We ran r2SCAN on BaZn(SO4)2 (P-3) and found that its static εr is 8.4. When Rb3AuPb4 (Pmmn) is calculated with r2SCAN, the static εr is 15.5. We ran r2SCAN and r2SCAN+rVV10 on BiS2 (P2_1) and found that its static εr is 49.9. We ran r2SCAN on K2Sn(OH)6 (R-3) and found that its static εr is 6.5. When ScIrO4 (P21/c) is calculated with PBEsol+U, the static εr is 34.9. When K3ZnH5 (I4/mcm) is calculated with r2SCAN, the static εr is 7.8. We ran r2SCAN on KBePO4 (Pna2_1) and found that its static εr is 6.5. We ran r2SCAN on AgMg2GaS4 (I-42m) and found that its static εr is 7.3. We ran r2SCAN on LuAlO3 (Pnma) and found that its static εr is 15.6. When LuAlO3 (orthorhombic, Pnma) is measured, the static permittivity is 12 (film, accumulation capacitance). When Sr2ScGaSe5 (Cmc2_1) is calculated with r2SCAN and r2SCAN+rVV10, the static εr is 14.1. When rock-salt NaBr is calculated with r2SCAN and r2SCAN+rVV10, the static εr is 5.7. When it is measured, the static permittivity is 5.99 (NaCl structure). When SrCa2MgF8 (P2/m) is calculated with r2SCAN, the static εr is 11.5. We ran r2SCAN+U and HSE06 on RbVOF3 (Pbam) and found that its static εr is 6.5. We ran r2SCAN and r2SCAN+rVV10 on AgCuZnSiTe4 (I-4) and found that its static εr is 12.7. We ran r2SCAN+U and HSE06 on Co2TiO4 (Imma) and found that its static εr is 64.7. We ran r2SCAN and r2SCAN+rVV10 on BiAsS3 (Pnma) and found that its static εr is 95.5. When C10H12O14Y2 (P-1) is calculated with r2SCAN and r2SCAN+rVV10, the static εr is 5.5. We ran PBEsol on La2YB10O19 (C2) and found that its static εr is 9.3. We ran r2SCAN+U and HSE06 on NaMn3(HPO4)2(PO4) (C2/c) and found that its static εr is 9.1. When BiGeSbO6 (P-31c) is calculated with r2SCAN, the static εr is 24.5. We ran r2SCAN and r2SCAN+rVV10 on CuAuGa2Te4 (I-4) and found that its static εr is 15.8. We ran r2SCAN on ordered Cd0.5Zn0.5O (Cmc2_1) and found that its static εr is 12.7. When YSnF7 (P2_1/c) is calculated with r2SCAN, the static εr is 6.3. We ran r2SCAN on BaCaZnS3 (Cmcm) and found that its static εr is 12.0. We ran r2SCAN on InS (R3m) and found that its static εr is 35.6. When Ba2CaUO6 (P2_1/c) is calculated with r2SCAN, the static εr is 16.4. We ran r2SCAN and HSE06 on Y2Cu2O5 (C2/m) and found that its static εr is 15.9. When tetragonal BaO2 (I4/mmm) is calculated with r2SCAN, the static εr is 14.0. When BaO2 (I4/mmm) is measured, the static permittivity is 10.7 (C11, at 2 MHz). When SrMg3SnN4 (Cm) is calculated with r2SCAN, the static εr is 18.0. We ran r2SCAN on InNb3O9 (P2_1) and found that its static εr is 48.7. When monoclinic LaTaO4 is calculated with r2SCAN, the static εr is 63.2. In the lab, it shows a static permittivity of 21.2 (monoclinic P21/c, ceramic, 300 K, infrared reflectivity fit). When Al2GeO5 (Pnnm) is calculated with r2SCAN (remark: has imaginary modes), the static εr is 7.3.